Calculated properties

* FePt (R-3m): DFT-LDA (remark: doubtful: it includes the strain energy of another functional's geometry) formation energy -0.02 eV atom⁻¹; vs expt.: FePt (P4/mmm): formation enthalpy = -46 kJ/mol (high-temperature direct synthesis calorimetry)
* CsRbMgH4 (Cmcm): rVV10 (remark: doubtful: it includes the strain energy of another functional's geometry) formation energy -0.34 eV atom⁻¹
* TiCdMg2 (P4/mmm): BEEF-vdW formation energy 0.07 eV atom⁻¹
* Au2ScInS4 (P222_1): PET-MAD-S 1.6 (machine-learned potential) formation energy -0.81 eV atom⁻¹
* Li6AsBi (P-6m2): BEEF-vdW formation energy -0.58 eV atom⁻¹
* ZnHg2Te3 (Cmc2_1): OFR2 (remark: doubtful: it includes the strain energy of another functional's geometry) formation energy -0.26 eV atom⁻¹
* Sn5C2Ge3 (R3m): DFT (PBEsol) formation energy 0.56 eV atom⁻¹
* Zr2TiWN4 (C2/m): OFR2 (remark: doubtful: it includes the strain energy of another functional's geometry) formation energy -1.51 eV atom⁻¹